formula  space group  case  method  remark  result  measured
tetragonal FeTiCa₂O₆  P4/mmm  -  PET-OMat-S (machine-learned potential)  -  elastic constant C44 88.26 GPa; Poisson's ratio (Hill average) 0.275; longitudinal speed of sound in a polycrystal 8.216 km/s; transverse speed of sound in a polycrystal 4.574 km/s; elastic Debye temperature 671.3 K  -
monoclinic Al₂InSc₃N₆  C2  -1% uniaxial strain along [001]  DFT-PBEsol  -  calculated smallest direct gap 1.680 eV  -
monoclinic InScYN₃  C2/m  -  DFT (r2SCAN)  -  volume 13.0 Å³/atom  -
half-Heusler ScAuSn  F-43m  +3% uniaxial strain along [001]  GW (G0W0 from PBE)  doubtful: the gap is so narrow that the bands may be crossed or inverted  calculated band gap 0.03 eV  -
trigonal SnPbCSe  P3m1  -  rev-vdW-DF2  -  volume 25.2 Å³/atom  -
MoSeTe  -  sheet  PET-OMat-S (machine-learned potential)  -  lowest optical phonon at the zone centre (negative if imaginary) 132.8 cm⁻¹  -
tetragonal Zr₃HfSe₈  P4̄m2  -  DFT-PBE  -  calculated smallest direct gap 0.376 eV  -
chalcopyrite MgSiP₂  -  +0.8% uniaxial strain along [001]  DFT-PBEsol  doubtful  mean electronic relative permittivity 8.843; long-wavelength refractive index (mean over directions) 2.974  unstrained MgSiP2 (I-42d): electronic permittivity = 7.622 (single crystal, along c, ellipsometry)
GeSb2Te4  R3m  -  DFT (LDA)  doubtful: it includes the strain energy of another functional's geometry  formation energy -0.05 eV/atom  GeSb2Te4 (layered tetradymite-like, R-3m): formation enthalpy = -79.14 kJ/mol (298 K, silver-saturated, extrapolated from 455-505 K, EMF of galvanic cells)
tetragonal ZrHfN₂  P4/mmm  -0.8% biaxial strain in the (001) plane  PET-MAD-S 1.6 (machine-learned potential)  -  volume 11.7 Å³/atom  -
monoclinic TaGaO₄  C2  -  DFT-PBEsol  -  calculated smallest direct gap 3.493 eV  -
trigonal Ga₂PAs  P3m1  -  DFT-PBEsol  -  lattice constant a 3.909 Å; lattice constant c 6.446 Å; density 4.777 g/cm³; mean distance to the nearest neighbour 2.381 Å  -
AuZnH2  P4/mmm  -  PET-OMAD-S (machine-learned potential)  doubtful: it relaxed to a cell whose proportions differ from the given one's by over 8%  elastic constant C44 12.20 GPa; Poisson's ratio (Hill average) 0.335; longitudinal speed of sound in a polycrystal 2.978 km/s; transverse speed of sound in a polycrystal 1.484 km/s; elastic Debye temperature 218.5 K  -
orthorhombic TeF₄  P2₁2₁2₁  +1.5% shear strain between [001] and [010]  PBEsol+D3(BJ)  -  hole mass (harmonic mean over directions) 0.684 m_e  -
ZrO2  I4/m  -  DFT-PBEsol  -  bulk modulus 105 GPa  ZrO2 (phase not stated): bulk modulus = 212 GPa
monoclinic Ta₂ZrC₃  P2/m  -  DFT-PBEsol  -  volume 11.4 Å³/atom  -